First-principles data

| Crystal | Symmetry | Case | observed | Functional | Remark | Result |
|---|---|---|---|---|---|---|
| CBrN | Pmmn | biaxially strained by +0.8% in the (010) plane | - | HSE06+D3 | - | computed minimum direct band gap 6.524 eV; energy difference ΔE with respect to the unstrained lattice 0.139 meV/atom; average in-plane stress (tensile positive) 0.219 GPa |
| Sr3Y2MoO9 | P-3m1 | on the lattice of Ba3Y2MoO9 | - | B1WC | - | computed minimum direct band gap 3.275 eV |
| YTeF | P63/mmc | +2.4% uniaxial strain along [11-20] | - | r2SCAN meta-GGA | - | computed minimum direct band gap 1.387 eV |
| Pb2STe | P4/mmm | - | - | HSEsol | - | computed minimum direct band gap 0.408 eV |
| Ba2SrV2O8 | R-3m | - | - | LDA+U | - | computed minimum direct band gap 4.128 eV |
| Na3InCl6 | R-3 | - | - | DD-RSH-CAM | - | computed minimum direct band gap 7.230 eV |
| monoclinic benzene (C6H6) | - | pressure: 2 GPa | - | HSE06+D3 | - | computed minimum direct band gap 5.251 eV |
| Sr2LaO3F | P4/nmm | - | - | HSE06 hybrid DFT | - | computed minimum direct band gap 3.178 eV |
| SnClI | Pnma | - | - | HSE06@PBE | - | computed minimum direct band gap 3.122 eV |
| plumbic oxide | Pnma | under uniaxial strain of +3% in the [010] direction, other dimensions fixed | - | HSE06 hybrid DFT | doubtful | computed minimum direct band gap 0.424 eV |
| BaMgSeSO8 | R3 | at 2.5 GPa | - | DD-RSH-CAM | - | computed minimum direct band gap 9.327 eV |
| lead(II) zirconate | P4mm | lattice parameters set to PbSnO3 values | - | rSCAN | - | computed minimum direct band gap 2.879 eV |
| NaLi2AcP2 | P-3m1 | uniaxially strained by +0.8% along [0001] | - | HSE12 | - | computed minimum direct band gap 2.082 eV; median photon energy of the optical transitions 5.046 eV |
| LaHfNO2 | Imma | pressure: 2.5 GPa | LaHfNO2 (Pnma) at ambient pressure: band gap = 3.35 eV | vdW-DF-cx | - | computed minimum direct band gap 2.243 eV |
| PtSnSe3 | C2/m | - | - | vdW-DF | - | computed minimum direct band gap 0.915 eV |
| C4F4S3 | P-1 | - | - | HSE06+D3(BJ) | - | computed minimum direct band gap 3.671 eV; modulus of rigidity (Hill average) 2.94 GPa; aggregate Young's modulus Y (VRH) 7.79 GPa; Poisson's ratio (Hill) 0.322 |
| B5PBi2Sb2 | I-4m2 | - | - | HSE06 hybrid DFT | doubtful | computed minimum direct band gap 0.324 eV |
| Sn4ZnSe2Te3 | R3m | - | - | HSE06 hybrid DFT | - | computed minimum direct band gap 0.744 eV |
| NaSeO2F | P2_1/m | - | - | HSE06 hybrid DFT | - | computed minimum direct band gap 5.784 eV |
| CaBi2O4 | Fd-3m | - | - | WC | - | computed minimum direct band gap 1.718 eV |
| Cs2AgBiCl6 double perovskite | Fm-3m | - | - | SCAN+rVV10 | - | computed minimum direct band gap 3.067 eV |
| ordered Cd0.5Zn0.5Se0.875Te0.125 | Pmm2 | +4.5% shear deformation between [001] and [100] | - | N12-SX | - | computed minimum direct band gap 1.594 eV |
| Ba2SrWO6 | C2/m | biaxially strained by +1.5% in the (010) plane | - | HSE06 hybrid DFT | - | computed minimum direct band gap 4.427 eV; energy difference ΔE with respect to the unstrained lattice 3.849 meV/atom; average in-plane stress (tensile positive) 2.735 GPa |
| C6H18B3Cl6N3Si3 | R3c | - | - | HSE06+D3(BJ) | - | computed minimum direct band gap 6.765 eV |